{"compound": "Ag2AsCuSe4", "space_group": "I-4", "method": "DFT-HSE06", "atomic volume [Å3/atom]": 25}
{"compound": "Cd6S2Se5Zn", "space_group": "R3m", "method": "PET-OMAD-S (machine-learned potential)", "atomic volume [Å3/atom]": 26}
{"compound": "CdHgMgS4Zn", "space_group": "Pm", "method": "DFT-HSE06", "atomic volume [Å3/atom]": 23}
{"compound": "GaIn3Se2Y4", "space_group": "Pm", "system": "+0.8% strain applied along the [010] axis", "method": "DFT-PBEsol", "atomic volume [Å3/atom]": 24}
{"compound": "IrNiSi4", "space_group": "R-3m", "method": "DFT-PBEsol", "atomic volume [Å3/atom]": 14}
{"compound": "silver carbonate", "space_group": "P2_1/m", "method": "vdW-DF", "atomic volume [Å3/atom]": 14, "expt.": "volume = 12.57 Å³/atom (diffraction)"}
{"compound": "AuEuMg2", "space_group": "Cmcm", "method": "DFT-PBEsol", "atomic volume [Å3/atom]": 24}
{"compound": "BrCl3CsMgRb", "space_group": "I4mm", "system": "ε_biax = +3% in the (001) plane", "method": "WC", "atomic volume [Å3/atom]": 32}
{"compound": "Ag3F7Si", "space_group": "Cm", "method": "DFT-PBEsol", "atomic volume [Å3/atom]": 14}
{"compound": "Bi2MgO6", "space_group": "P-31m", "method": "DFT-r2SCAN", "atomic volume [Å3/atom]": 13}
{"compound": "N6NbTi2Zr3", "space_group": "C2/m", "method": "DFT-PBEsol", "atomic volume [Å3/atom]": 11}
{"compound": "Ba2LaNbO6", "space_group": "I4/m", "system": "+0.8% strain applied along the [100] axis", "method": "DFT-HSE06", "atomic volume [Å3/atom]": 16, "expt.": "unstrained Ba2LaNbO6 (C2/m): volume = 15.61 Å³/atom (300 K, diffraction)"}
{"compound": "SSe2Sr3", "space_group": "Immm", "method": "PBEsol+D3(BJ)", "atomic volume [Å3/atom]": 28}
{"compound": "BaCdF6Sr", "space_group": "Imm2", "method": "PET-MAD-S 1.6 (machine-learned potential)", "atomic volume [Å3/atom]": 16}
{"compound": "MgNi", "space_group": "R-3m", "method": "DFT-PBEsol", "atomic volume [Å3/atom]": 14}
{"compound": "Ag4SSe", "space_group": "P4mm", "method": "DFT (LDA)", "atomic volume [Å3/atom]": 21}
{"compound": "sphalerite (zinc sulphide)", "system": "ε_biax = +2% in the (110) plane", "method": "MS-PBEl", "atomic volume [Å3/atom]": 21, "expt.": "unstrained ZnS (F-43m): volume = 20.51 Å³/atom (diffraction)"}
{"compound": "CoCr2", "space_group": "Fd-3m", "method": "mBEEF", "atomic volume [Å3/atom]": 11}
{"compound": "Al2N5Sc3", "space_group": "R-3m", "method": "DFT-r2SCAN", "atomic volume [Å3/atom]": 10}
{"compound": "barium calcium tantalate", "space_group": "P-3m1", "method": "r2SCAN+SOC", "atomic volume [Å3/atom]": 15}
{"compound": "Mg4ZnO5", "space_group": "Immm", "system": "-3% biaxial strain in the (010) plane", "method": "DFT (LDA)", "atomic volume [Å3/atom]": 9}
{"compound": "MgHfNiPd", "space_group": "Cmm2", "method": "SevenNet-l3i5 (machine-learned potential)", "atomic volume [Å3/atom]": 17}
{"compound": "GaGeSb", "space_group": "R-3m", "method": "PET-OMAD-S (machine-learned potential)", "atomic volume [Å3/atom]": 27}
{"compound": "SnV", "space_group": "I4/mmm", "method": "vdW-DF3-opt2", "atomic volume [Å3/atom]": 19}